[r2SCAN] BeZnTe₂ (space group I4̄2d), (110) slab, 10.3 Å thick: ionization energy = 5.49 eV
[LDA] RbI₃ (rubidium triiodide) (space group Pnma), (001) slab, 14.7 Å thick: ionization energy = 6.25 eV
[HSE06] Ta₃Nb₂ (space group I4/mmm), hafnium-for-tantalum substitution (next to 4 Nb and 4 Ta), substitution level 1/15: electronic density of states near the Fermi level (within about 0.4 eV) = 1.137 states/eV per atom
[r2SCAN+D3(BJ)] YNbN₂O (space group Pmc2₁), (010) slab, 18.5 Å thick: ionization energy = 5.38 eV
[SG4] Sc2HfZrRh12 (space group I4/mmm) (remark: doubtful: it includes the strain energy of another functional's geometry): heat of formation = -0.63 eV/atom
[r2SCAN] Lu₂SiO₅ (lutetium monosilicate) (space group P2₁/c), cobalt-for-silicon substitution, substitution level 1/4: computed max. energy gap near E_F = 2.154 eV, computed E_gap (HOMO-LUMO) = 1.022 eV; vs experiment: undoped Lu2SiO5 (C2/c): optical gap 6.6 eV (8 K)
[r2SCAN] Sc₅Co₄Sn (space group P4/mmm), (110) slab, 6.5 Å thick (remark: doubtful): E_surf = 1.60 J m-2
[rev-vdW-DF2] Zr₆TeSSe₁₀ (space group P1): mixing energy relative to Zr₃SSe₅ and Zr₃TeSe₅ in the Cm structure = 2.013 meV per atom
[r2SCAN+rVV10] Zr₂FeNi₉ (space group P4/mmm), neutral zirconium on the nickel site (site 4 of 4), 48-atom supercell: electronic density of states near the Fermi level (within about 0.4 eV) = 0.420 states/eV per atom, near-E_F spin polarization = -33.81 %, total spin magnetic moment of the cell = 18.67 μ_B, highest spin magnetic moment among all atomic sites = 3.322 μ_B
[SG4] La₂TiIr₄P₃ (space group P4̄m2): electronic density of states near the Fermi level (within about 0.4 eV) = 0.557 states/eV per atom
[r2SCAN] BaCu3O4 (space group Pm-3n): atomic volume = 12.6 Å^3/atom; vs experiment: BaCu3O4 (Cmmm): volume 14.80 Å³/atom (diffraction)
[r2SCAN+D4] CaPS3 (space group R-3), sheet, 3 layers: ionization energy = 7.08 eV
[r2SCAN] HfTi3V2Si4Ge2 (space group Pmm2) (remark: doubtful: the cell and its end members may not have kept one structure): mixing energy relative to Ti₂VSi₂Ge and Hf₂VSi₂Ge in the Cmmm structure = 9.105 meV per atom
[r2SCAN+rVV10] Nb₄NiP (space group P4/mcc), neutral oxygen interstitial, 24-atom supercell: electronic density of states near the Fermi level (within about 0.4 eV) = 0.713 states/eV per atom
[rev-vdW-DF2] InGa₃Te₁₀ (space group Cm): mixing energy relative to Ga₂Te₅ and In₂Te₅ in the Cmc21 structure = 4.358 meV per atom
[N12] LuPt₂Si₂ (space group P4/nmm), hafnium-for-lutetium substitution, substitution level 1/8 (remark: doubtful: it includes the strain energy of another functional's geometry): ΔE_sub = 0.93 eV
[PBEsol] In₇N₂P₂Sb₃ (space group R3m), neutral vacancy on the indium sublattice (site 5 of 7), 42-atom supercell, referenced to the pure elements: ΔE_f = 1.26 eV
[r2SCAN] YNi₄Sb₂ (space group P4₂/mnm): atomic volume = 16.1 Å^3/atom
[r2SCAN] Co11Cu3 (space group P-6m2), Au substituting for Co (site 1 of 6), 3.03% Au: electronic density of states near the Fermi level (within about 0.4 eV) = 0.699 states/eV per atom, near-E_F spin polarization = -61.91 %, total spin magnetic moment of the cell = 55.49 μ_B, highest spin magnetic moment among all atomic sites = 1.885 μ_B
[PBEsol] RbLiSnF₆ (space group P312): bulk modulus B_0 = 25 GPa
[r2SCAN] G-phase MnAl₁₂, antimony-for-manganese substitution, substitution level 1/4: electronic density of states near the Fermi level (within about 0.4 eV) = 0.373 states/eV per atom
[LDA] ScInAl (space group P-6m2), (11-20) surface, 9.3 Å film (remark: doubtful): electronic density of states near the Fermi level (within about 0.2 eV) = 0.651 states/eV per atom
[PBEsol] Hf3Pd5 (space group P4/mmm), (110) surface, 12.0 Å film: work function = 4.27 eV
[r2SCAN] VPd₅As (space group P4/mmm): cell length a = 3.949 Å, unit-cell edge length c = 6.958 Å
[HSEsol] Pt₄Cu₅Al (space group P1̄), (001) slab, 11.5 Å thick: computed energy gap = 0.00 eV
[r2SCAN] La2NiCuGe2 (space group P-6m2), (11-20) surface, 8.3 Å film: nearest-neighbor distance averaged over all atoms = 2.569 Å, vertical distance between the film's topmost and bottommost nuclei = 6.462 Å, minimum interatomic distance = 2.345 Å
[HSE12s] Ba₂Sr₃InGa₅ (space group P6̄m2), neutral vacancy on the gallium sublattice (3-fold site), 33-atom supercell: electronic density of states near the Fermi level (within about 0.4 eV) = 0.484 states/eV per atom
[DD-r2SCANH] SrAlSiN₃ (space group P2₁), neutral vacancy on the silicon sublattice, 48-atom supercell: computed max. energy gap near E_F = 1.901 eV, computed E_gap (HOMO-LUMO) = 1.549 eV, total spin magnetic moment of the cell = 3.999 μ_B, highest spin magnetic moment among all atomic sites = 0.578 μ_B
[HSE12s+SOC] Pt₃CuAl₂ (space group P4/mmm): computed energy gap = 0.00 eV
[optB88-vdW] MgMn₂Cl₆ (space group C2/m), neutral vacancy on the magnesium sublattice, 36-atom supercell, referenced to the pure elements (remark: not the ground state; doubtful: it includes the strain energy of another functional's geometry): ΔE_f = 5.19 eV
[r2SCAN] Ge₆SiC (space group P1), neutral vacancy on the germanium sublattice (site 1 of 6), 32-atom supercell, referenced to the pure elements (remark: doubtful: it includes the strain energy of another functional's geometry): ΔE_f = 2.01 eV
[HSE06] InGa₃P₃As (space group R3m), (112̄0) slab, 4.0 Å thick: CBM depth below vacuum = 3.43 eV